| Compound | Symmetry | System | Functional | Remark | Result | observed |
|---|---|---|---|---|---|---|
| zinc metagermanate ilmenite | - | cobalt incorporated on the zinc sublattice (Co_Zn), 1 in every 8 substituted | PBEsol+DMFT | - | largest lasting moment of a d shell in the paramagnet 2.879 μB; largest instantaneous moment of a d shell 2.901 μB | - |
| Mg2Hg8SeS7Te2 | C2 | - | MS1 | doubtful: it includes the strain energy of another functional's geometry | formation energy -0.4 eV per atom | - |
| BaRhGe3 | I4mm | (100) surface, 6.8 Å film | r2SCAN+D3(BJ)-ATM | - | surface energy 1.0 J/m² | - |
| Ca2AgCu3Sn4 | P-4m2 | neutral Ca vacancy, 30-atom cell | HSE06 | - | density of states within about 0.4 eV of the Fermi level 0.375 states/eV per atom | - |
| Cs2PdH4 | P4_2/mnm | (1 0 0) face, 6.1 Å thick film | PBEsol | - | surface energy 0.2 J/m² | - |
| Zn2SnGeAs4 | I-4 | (1 0 0) face, 5.7 Å thick film | HSE06 | - | mean distance to the nearest neighbour 2.438 Å; distance between the film's outermost nuclei 6.030 Å; shortest distance between two atoms 2.399 Å | - |
| SrCaNi3 | P3m1 | (11-20) face, 4.0 Å thick film | PET-OMat-S (machine-learned potential) | - | surface energy 0.9 J/m² | - |
| chalcopyrite silver indium ditelluride | - | sulfur incorporated on the tellurium sublattice (S_Te), 1 in every 16 substituted | RS-DDH | - | calculated widest gap near the Fermi level 0.799 eV; calculated gap between filled and empty levels 0.799 eV | undoped AgInTe2 (I-42d): band gap = 1.04 eV |
| RbTl2F7 | Cmmm | (1 0 0) face, 13.8 Å thick film | PET-MAD-S 1.6 (machine-learned potential) | - | surface energy 0.4 J/m² | - |
| TaSn | - | (001) film, about 11 Å thick, with Pb for the outermost Sn | PBEsol | - | density of states within about 0.2 eV of the Fermi level 0.488 states/eV per atom | - |
| Cr3PdN | Pm-3m | O substituting for N, 12.5% O | HSE06 | not the ground state; doubtful | density of states within about 0.4 eV of the Fermi level 0.644 states/eV per atom | - |
| Sr2CaPd3Sb4 | P-4m2 | neutral antimony-on-palladium antisite defect (Sb_Pd) (5-fold site), 30 atoms per supercell, pure elements as reference | SOGGA11 | doubtful: it includes the strain energy of another functional's geometry | formation energy 2.5 eV | - |
| ZrAuAl2 | - | (001) film, roughly 13 angstroms thick, using the ordered phase's crystallographic axes, outermost aluminum atoms replaced by indium | PBEsol | - | calculated band gap 0.0 eV | - |
| HfPd14Al | P4/mmm | neutral palladium-site vacancy (V_Pd) (site 5 of 5), 32 atoms per supercell, pure elements as reference | LDA | doubtful: it includes the strain energy of another functional's geometry | formation energy 2.1 eV | - |
| Fe7Co5PdNi | P4mm | ruthenium incorporated on the cobalt sublattice (Ru_Co) (site 3 of 5), 20% Ru-doped | vdW-DF2 | - | density of states within about 0.4 eV of the Fermi level 0.926 states/eV per atom; spin polarisation near the Fermi level -46.63 %; net spin moment of the cell 25.68 μB; largest spin moment on one atom 2.767 μB | - |
| Ra2CuInO4 | P4/mmm | titanium incorporated on the indium sublattice (Ti_In), 1 in every 4 substituted | r2SCAN | - | calculated widest gap near the Fermi level 1.860 eV; calculated gap between filled and empty levels 0.000 eV | - |